{"compound": "SnS2 (tin disulfide)", "space_group": "I-42d, #122", "system": "(100) face", "method": "band alignment in G0W0 (on r²SCAN's bands)", "G0W0 ionization potential [eV]": 7.87, "electron affinity χ of the lowest-energy surface from G_0W_0 [eV]": 4.70, "experiment": "SnS2 (P-3m1): ionisation energy 6.44 eV (single crystal, 300 K, slight surface contamination, possible band bending, XPS), electron affinity 4.16 eV (single crystal, 300 K, slight surface contamination, possible band bending, XPS and IPES)"}
{"compound": "Ba3InN", "space_group": "C2/m, #12", "method": "DFT (r2SCAN)", "bulk modulus B [GPa]": 20}
{"compound": "VBO4", "space_group": "I-4, #82", "method": "r²SCAN+rVV10", "net magnetization [μ_B/atom]": 0.00}
{"compound": "Mn5Co3(111) surface", "space_group": "Cmmm, #65", "method": "DFT (r2SCAN)", "E_vac − E_F [eV]": 3.90}
{"compound": "CuCd3AlTe5", "space_group": "C222_1, #20", "method": "r²SCAN+rVV10", "hydrogenic donor binding energy [meV]": 13.9, "a_B* of a hydrogen-like donor [angstrom]": 49.1, "static permittivity ε_s in the screened Coulomb potential of a point charge": 10.5}
{"compound": "Sc2PdAl", "space_group": "P4/mmm, #123", "method": "DFT (r2SCAN)", "remark": "64% if the elements aren't told apart", "area fraction of the dominant facet family in the Wulff shape [%]": 50}
{"compound": "AgCuZnSnSe4", "space_group": "I-4", "method": "r²SCAN+rVV10", "ΔE_f [eV atom⁻¹]": -0.43}
{"compound": "Zr3Ga5", "space_group": "Cmcm, #63", "method": "DFT (r2SCAN)", "ρ_calc [g/cm^3]": 7.28, "decomposition energy (negative if stable) [meV/atom]": -4, "atomisation energy per atom [eV atom⁻¹]": 4.58, "Fermi-level density of states [per eV per atom]": 0.34}
{"compound": "Na4SeO5", "space_group": "P-1, #2", "method": "DFT (r2SCAN)", "modulus of elasticity in shear [GPa]": 37, "Young modulus [GPa]": 89}
{"compound": "SrCd2Sb2", "space_group": "P-3m1", "system": "temperature: 300, doping: 20", "method": "scattering in proportion to the density of states in r²SCAN with spin-orbit coupling", "Seebeck coefficient α with DOS-proportional scattering at an n-type carrier density of 10²⁰ cm⁻³ and 300 K [μV K⁻¹]": -29, "Seebeck coefficient α at 300 K for 10²⁰ cm⁻³ hole doping with relaxation time τ ∝ 1/DOS [μV K⁻¹]": 48}
{"compound": "PmAlSi", "space_group": "I41md", "system": "(105) surface", "method": "DFT (r2SCAN)", "surface formation energy [J m-2]": 1.25}
{"compound": "Nb2WB2", "space_group": "P4/mbm, #127", "method": "DFT (r2SCAN)", "ΔE_f [eV atom⁻¹]": -0.69}
{"compound": "RuGa2", "space_group": "Fm-3m, #225", "method": "r²SCAN+rVV10", "ρ_calc [g/cm^3]": 8.11, "atomisation energy per atom [eV atom⁻¹]": 4.38, "Fermi-level density of states [per eV per atom]": 0.42}
{"compound": "Li2PbGeS4", "space_group": "I-42m, #121", "method": "optB86b-vdW", "ρ_calc [g/cm^3]": 4.22, "decomposition energy (negative if stable) [meV/atom]": -17, "experiment": "density 4.244 g/cm³ (tetragonal, 173 K, calculated from X-ray cell)"}
{"compound": "ZrPtZn", "space_group": "Cmcm, #63", "method": "DFT (r2SCAN)", "average volume per atom [Å³ per atom]": 17.4}
{"compound": "C40 CrSi2", "space_group": "P6222", "method": "hybrid DFT (HSE06)", "HSE06 bulk modulus [GPa]": 226, "G_HSE06 [GPa]": 184, "HSE06 Young's modulus [GPa]": 434, "experiment": "bulk modulus 172 GPa (single crystal), shear modulus 147 GPa, Young's modulus 354.6 GPa"}
{"compound": "Nb6AlSn", "space_group": "Pm-3, #200", "method": "DFT (r2SCAN)", "ρ_calc [g/cm^3]": 8.09, "decomposition energy (negative if stable) [meV/atom]": 23, "atomisation energy per atom [eV atom⁻¹]": 5.88, "Fermi-level density of states [per eV per atom]": 1.30}
{"compound": "Au3GaAl2(11-1) surface", "space_group": "P2_1/m, #11", "method": "RPBE", "DFT (RPBE) adsorption energy for H* [eV]": 0.03, "DFT-RPBE OH adsorption energy [eV]": -0.95, "ΔE(*H) − ΔE(*OH) (GGA-RPBE) [eV]": 0.98}
{"compound": "BaCrF5", "space_group": "P2_12_12_1, #19", "method": "r²SCAN+rVV10", "modulus of elasticity in shear [GPa]": 28, "Young modulus [GPa]": 74}
{"compound": "Rb3Se5", "space_group": "P1, #1", "method": "r²SCAN+rVV10", "bulk modulus B [GPa]": 12}
{"compound": "CsScP2S7", "space_group": "C2, #5", "method": "HSEsol", "average volume per atom [Å³ per atom]": 26.3}
{"compound": "Ag8Cd16AuAl7O32", "space_group": "C2, #5", "method": "DFT (r2SCAN)", "ΔE_f [eV atom⁻¹]": -1.47}
{"compound": "Bi2SeS2", "space_group": "R-3m", "method": "r²SCAN+D4", "average volume per atom [Å³ per atom]": 27.4}
{"compound": "Ba2ScSbO6", "space_group": "Fm-3m, #225", "method": "r²SCAN+rVV10", "modulus of elasticity in shear [GPa]": 104, "Young modulus [GPa]": 256}
{"compound": "Bi2OSe2", "space_group": "P4/nmm, #129", "method": "r²SCAN+D4, harmonic", "lowest Γ-point optical phonon frequency (r2SCAN, negative if imaginary) [cm-1]": 14, "r2SCAN maximum zone-center phonon frequency without the nonanalytic correction [cm-1]": 439, "DFT (r2SCAN) frequency of the lowest-lying period-doubling lattice mode (imaginary taken as negative) [cm-1]": 8, "frequency of the leading phonon instability in r²SCAN (negative, 0 if no mode is unstable) [cm-1]": 0, "ω_max (r2SCAN) [cm-1]": 480, "phonon DOS centroid (r2SCAN) [cm-1]": 145}
{"compound": "Y8AlB32", "space_group": "Imm2", "system": "no spin", "method": "DFT (r2SCAN)", "average volume per atom [Å³ per atom]": 10.3}
{"compound": "Cd2Ga2O5(11-20) surface", "space_group": "R3m, #160", "method": "DFT (r2SCAN)", "ionisation energy [eV]": 5.76}
{"compound": "Mg2GeO4 (magnesium orthogermanate)", "space_group": "Fd-3m, #227", "method": "DFT (r2SCAN)", "interband spacing to the next-higher band at the electron band edge [eV]": 1.48, "closest approach in energy of the top valence band to the next lower band around the VBM [eV]": 0.00, "effective hole mass m_h* along the direction of smallest mass [m₀]": 2.53, "largest principal effective mass of holes [m₀]": 2.53, "depth of the highest opposite-spin valence state below the valence band maximum [eV]": 0.00, "energy separation to the next band at the valence band maximum [eV]": 0.00}
{"compound": "Ca5Ga6O14", "space_group": "Cmc2_1, #36", "method": "DFT (r2SCAN)", "average volume per atom [Å³ per atom]": 13.6}
{"compound": "In11VMo12O48", "space_group": "Cmmm, #65", "method": "hybrid DFT (HSE06)", "ΔE_f [eV atom⁻¹]": -1.80}
{"compound": "MgGeTeO6(210) surface", "space_group": "P4_2nm, #102", "method": "r²SCAN+rVV10", "remark": "may be polar", "surface formation energy [J m-2]": 1.75}
{"compound": "ZrOsSi", "space_group": "P-62m, #189", "method": "DFT (r2SCAN)", "modulus of elasticity in shear [GPa]": 119, "Young modulus [GPa]": 304}